DFT results

We ran RPBE+D3 on a sheet of Sb2Se3 (Pnma) (2 layers) and found that its IP is 4.67 eV. In experiments on Sb2Se3 (orthorhombic, Pbnm setting, Pnma), the ionisation energy is 5.13 eV ((100) face, XPS valence band edge and secondary electron cut-off).